{"formula": "Sc2GeSe4", "sg": "R3m", "case": "neutral vacant Se site (site 4 of 4), supercell size: 28 atoms", "xc": "r2SCAN+D3(BJ)", "average outward displacement of the defect's nearest neighbors [Å]": -0.016, "maximum change in position of a host atom [Å]": 0.299}
{"formula": "PtVS2Se2", "sg": "C2/m", "case": "free-standing 2D crystal, 2 ML", "xc": "r2SCAN+D3(BJ)", "energy of cleavage [J/m2]": 0.50}
{"formula": "Mn2AuC", "sg": "R-3m", "case": "(11-20) surface, 7.2 Å film", "xc": "PBEsol", "average nearest-neighbor distance [Å]": 2.101, "distance between the top and bottom atomic planes of the slab [Å]": 5.670, "shortest interatomic distance [Å]": 1.882}
{"formula": "Ca3SiO", "sg": "Imma", "case": "S incorporated on the O sublattice, doped with 25% sulfur", "xc": "B3LYP", "calculated largest eigenvalue gap in the neighborhood of the Fermi level [eV]": 1.695, "calculated HOMO-LUMO energy gap ΔE_HL [eV]": 1.695, "experimental value": "undoped Ca3SiO (Imma): band gap 0.87 eV (powder, diffuse reflectance)"}
{"formula": "Au6MgBa2Si", "sg": "R-3m", "xc": "r2SCAN+SOC", "density of states within about 0.4 eV of the Fermi energy [states/eV per atom]": 0.387}
{"formula": "Cd3Mg5S8", "sg": "P-4", "case": "Au incorporated on the Cd sublattice (site 1 of 2), on 1 of 6 sublattice sites", "xc": "r2SCAN", "total magnetic moment per cell [Bohr magnetons]": 1, "highest spin moment of any atom [Bohr magnetons]": 0.295}
{"formula": "PdCoZr4 (101) surface", "sg": "P4/mcc", "case": "thickness t = 4.1 Å", "xc": "LDA", "remark": "doubtful: it includes the strain energy of another functional's geometry", "specific surface energy [J/m2]": 2.12}
{"formula": "Rh3Cr (311) surface", "sg": "Pm-3m", "case": "thickness t = 6.8 Å", "xc": "PBEsol", "density of states within about 0.2 eV of the Fermi energy [states/eV per atom]": 1.344, "spin polarization near E_F [%]": 24.00, "highest spin moment of any atom [Bohr magnetons]": 2.709}